Computed values

With r2SCAN+U, we obtain for FeRhO$_{4}$ [I4$_{1}$md] a spin polarisation of a current along its best direction of 0.0 %, a largest altermagnetic splitting of 0.00 eV, a mean altermagnetic splitting of 0.000 eV and a lead of the best altermagnetic order over the best other of -53.9 meV per magnetic atom.
With PBE, from the elastic constants, we obtain for CsHg4Bi3 [P4/mmm] a longitudinal sound speed of a polycrystal of 1.98 km/s, a shear sound speed of a polycrystal of 0.84 km/s and a Debye temperature from the elastic constants of 86 K.
Calculations on BaMgGe [P4/nmm] with DFT (r2SCAN) yield a density of 4.51 g/cm³, an energy above competing phases of -102 meV/atom, a cohesive energy of 3.19 eV/atom and a states at Fermi level of 0.08 per eV per atom. As measured, it has a density of 4.56 g/cm³ (anti-PbFCl type, from cell volume, X-ray).
Calculations on cubic RbBH$_{4}$ [F-43m] with hybrid DFT (HSE06) yield a calculated band gap of 7.34 eV.
With hybrid DFT (HSE06), we obtain for KCuZrSe$_{3}$ [Cmcm] a net magnetic moment of 0.00 μB/atom.
With r2SCAN+rVV10, we obtain for ZnSb [P4/nmm] a volume of 23.0 Å³/atom. Measurements on ZnSb (Pbca) find a volume of 24.41 Å³/atom (diffraction).
Calculations on Ti$_{6}$ZnSn [P-6m2] with DFT (r2SCAN) yield a net magnetic moment of 0.01 μB/atom.
With DFT (r2SCAN), we obtain for Mn$_{2}$Fe$_{2}$Ir$_{4}$B [P4/mmm] a formation energy of -0.18 eV/atom.
Calculations on Sb$_{2}$O$_{3}$ [Cmc2$_{1}$] with r2SCAN+rVV10 yield a density of 5.63 g/cm³, an energy above competing phases of 20 meV/atom and a cohesive energy of 4.26 eV/atom. In experiments on Sb2O3 (phase not stated), the density is 5.5 g/cm³ and the cohesive energy is 4.14 eV per atom (heats of formation).
With r2SCAN+rVV10, we obtain for K2AgIrCl6 [P-3m1, no. 164] a density of 3.70 g/cm³, an energy above competing phases of 31 meV/atom and a cohesive energy of 3.40 eV/atom.
With DFT (r2SCAN), we obtain for Ba$_{2}$SrZr$_{2}$O$_{7}$ [Cc] a net magnetic moment of 0.00 μB/atom.
With DFT (r2SCAN), we obtain for ZrPd2Cd [Fm-3m] a formation energy of -0.62 eV/atom.